Simulation summary

| crystal | space group | system | functional | result | observed |
|---|---|---|---|---|---|
| CoCrNa2O4 | P-3m1 | - | DFT (PBE) | calculated band gap 0.61 eV | - |
| LaCrAl4 | Pmma | - | DFT (PBE) | lattice constant a 7.895 Å; lattice constant b 4.170 Å; lattice constant c 7.046 Å | - |
| NbAs | I41md | -2.4% biaxial strain in the (001) plane | CHGNet 0.3.0 (machine-learned potential) | volume 17.8 Å³/atom | unstrained NbAs (I41md): volume = 17.39 Å³/atom (diffraction) |
| CrTeO6 | P4mm | - | DFT (PBEsol) | density 4.441 g/cm³; mean distance to the nearest neighbour 1.765 Å; lattice constant a 5.167 Å; lattice constant c 3.860 Å; mean distance from the Te site to its 5 nearest neighbours 1.905 Å | - |